orthorhombic IrRe₄C [Pmm2] was studied in r²SCAN, where its formation energy per atom equals -0.1 eV per atom.
tetragonal AlFePt₂ [I4/mmm] was studied in r²SCAN, where its formation energy per atom equals -0.7 eV per atom.
orthorhombic ScYF₆ [Pmc2₁] was studied in r²SCAN, where its formation energy per atom equals -4.3 eV per atom.
monoclinic thorium monocarbide [C2/m] was studied in r²SCAN, where its formation energy per atom equals -0.3 eV per atom. In experiments on ThC (Fm-3m), the formation enthalpy is -123.8 kJ/mol, or -0.6418 eV/atom (298 K, standard enthalpy of formation).
Within r²SCAN, tetragonal YSr₂F₇ [I4] is found to have a formation energy per atom of -4.4 eV per atom.
triclinic TiCuTeO₅ [P1̄] was studied in r2SCAN+rVV10, where its formation energy per atom equals -1.8 eV per atom.
tetragonal Al₁₅GaCu₄La₅ [I4] was studied in r²SCAN, where its formation energy per atom equals -0.5 eV per atom.
rhombohedral tantalum monofluoride [R3̄m] was studied in r²SCAN, where its formation energy per atom equals -1.9 eV per atom.